Simulation summary

Task: estimate the r2SCAN+U+rVV10 result for VNCl4 in P-1.
Answer: bulk modulus 14 GPa

Task: estimate the r2SCAN+U result for LiFeBO3 in P1.
Answer: m_e* (17° from a*) 0.57 m₀, electron effective mass at 8° from c* 1.0 m₀ and effective electron mass along a direction 17° from [010] 1.4 m₀

Task: estimate the r2SCAN+U result for K3PuO4 in Cmmm.
Answer: ΔH_f -2.4 eV/atom

Q: What does DFT (r2SCAN) give for Sc4RhInGa2 in R-3m?
A: The avg. Bader vol. (Sc) is 11.8 Å3, the avg. Bader vol. (Rh) is 27.8 Å3, the avg. Bader vol. (In) is 28.5 Å3 and the avg. Bader vol. (Ga) is 24.6 Å3.

Q: What does r2SCAN+rVV10 give for 2H-TaS2 in P63/mmc?
A: The E_above_hull is 0.0 meV atom⁻¹, the atomisation energy per atom is 6.05 eV/atom, the mass density is 6.96 g/cm³ and the formation energy per atom including spin-orbit coupling is -1.210 eV/atom.
In experiments on it, the density is 6.86 g/cm³ (hexagonal) and the formation enthalpy is -354 kJ/mol (powder, Kubaschewski's thermochemical tables). In experiments on TaS2 (phase not stated), the cohesive energy is 5.87 eV per atom.

Q: What does r2SCAN+U give for NiCO3 in Pnma?
A: The average electron effective mass is 17.00 m₀.

Task: estimate the hybrid DFT (HSE06) result for Ba4SrIr3O12 in C2/m.
Answer: calculated electronic band gap 0.6 eV

Task: estimate the r2SCAN+rVV10 result for C17H17BrClNO3 in P-1.
Answer: atomic volume 10 Å³/atom